Computed values

formula  symmetry  case  method  remark  result  lab value
orthorhombic Ga3AsSb2  Cmc21, no. 36  -  MACE-MPA-0 (machine-learned potential)  -  atomic volume 27.7 Å³ per atom  -
NbMoSe4  P-6m2  Sb substituting for Se (next to 3 Mo), 6.25% Sb  rev-vdW-DF2  doubtful  electronic density of states near the Fermi level (within about 0.4 eV) 0.468 states/eV per atom  -
CdTe  -  -  PBE+D3(BJ)  -  atomic volume 34.2 Å³ per atom  volume 34.01 Å³/atom (diffraction)
rutile SnO2(110) slab  P42/mnm, no. 136  film thickness 10.1 Å  HSE06@PBE  -  calculated band gap 2.24 eV  bulk SnO2 (rutile, P42/mnm): band gap 3.6 eV (direct, low temperature)
hcp Sc(10-10) slab  -  film thickness 17.2 Å  PBEsol  -  electron work function 3.57 eV  Sc (hcp, P63/mmc): work function 3.5 eV
rhombohedral Li2Si(11-20) slab  R-3m, no. 166  film thickness 6.5 Å  PBE+D3(BJ)  -  calculated band gap 0.00 eV  -
AuYS2  P3m1  (11-20) surface, 4.4 Å film  r2SCAN  doubtful: the cells may differ in a second way, such as a distortion that only some of them made, so their differences needn't come from the stated change  surface energy per unit area 0.22 J m⁻²  -
MoW3Se8  -  sheet  HSE06@PBE  -  E_vac − E_VBM 5.27 eV  -
tetragonal WO3  P4/mmm, no. 123  point defect W_i⁰, 32-atom supercell at -0.5% equibiaxial strain parallel to (001), W-rich growth conditions  PBE  doubtful: it includes the strain energy of another functional's geometry  ΔEf 3.26 eV  -
B2 CoTi  Pm-3m  (110) surface, 6.3 Å film  vdW-DF2  doubtful: it includes the strain energy of another functional's geometry  surface energy per unit area 1.72 J m⁻²  -
rhombohedral K4Cl3Br  R-3m, no. 166  point defect Va_Br⁰, biaxial ε∥ = +1% in (0001) ({111} in cubic indices), 32 atoms/cell  r2SCAN  doubtful  calculated largest energy gap near the Fermi level 4.031 eV; calculated ε(lowest unoccupied) − ε(highest occupied) 0.435 eV  -
tetragonal Ti2CN(110) slab  P4/mmm, no. 123  film thickness 8.5 Å  PET-OMat-S (machine-learned potential)  -  surface energy per unit area 1.27 J m⁻²  -